Simulation summary

Q: What does SevenNet-l3i5 (machine-learned potential) give for Ag2Al (Cmcm)?
A: The V/N is 17.1 Å³ per atom.

Q: What does DFT-LDA give for γ-TiAl (P4/mmm, no. 123)?
A: The V/N is 15.2 Å³ per atom.

Q: What does HSE06 hybrid DFT give for kesterite BeCu2SnSe4?
A: The V/N is 21.7 Å³ per atom.

Task: estimate the HISS+SOC result for Sc3Se2S2 (C2/m, no. 12) (biaxial ε∥ = +3%, (001) plane).
Answer: V/N 22.1 Å³ per atom

Q: What does DFT (PBEsol) give for V2MoO8 (Cmm2) (-2% uniaxial strain along [001])?
A: The V/N is 12.7 Å³ per atom.
When unstrained V2MoO8 (Cmm2) is measured, the volume is 13.18 Å³/atom (diffraction).

Task: estimate the PET-OMat-S (machine-learned potential) result for Hf2TiCoV4Ge4 (Amm2, no. 38).
Answer: V/N 15.7 Å³ per atom

Task: estimate the DFT-LDA result for CuGaSn (F-43m, no. 216).
Answer: V/N 18.1 Å³ per atom

Q: What does MS-B86bl give for Cu3Si (P63/mmc, no. 194)?
A: The V/N is 11.6 Å³ per atom.

Task: estimate the r2SCAN+D4 result for RbBe2F5 (C2, no. 5).
Answer: V/N 13.8 Å³ per atom
Experiment gives RbBe2F5 (P1) a volume of 14.31 Å³/atom (diffraction).

Q: What does HSE06 hybrid DFT give for Ba2AlBiO6 (Fm-3m, no. 225)?
A: The V/N is 13.3 Å³ per atom.

Q: What does r2SCAN meta-GGA give for Ti2ZnSn (P4/mmm)?
A: The V/N is 17.2 Å³ per atom.

Q: What does r2SCAN+rVV10 give for Ca2Na2SeTeF2 (P4mm, no. 99)?
A: The V/N is 20.6 Å³ per atom.

Task: estimate the DFT (PBEsol) result for GaAl2PAs2 (Imm2, no. 44).
Answer: V/N 21.9 Å³ per atom

Q: What does DFT (PBEsol) give for Cd3HgZn3S7 (R3m)?
A: The V/N is 22.3 Å³ per atom.

Q: What does MS-B86bl give for Zr2AgAl (P4/mmm) (+1% uniaxial strain along [110])?
A: The V/N is 19.5 Å³ per atom.

Q: What does r2SCAN meta-GGA give for CrB-type ScSi (under 7.5 GPa)?
A: The V/N is 17.0 Å³ per atom.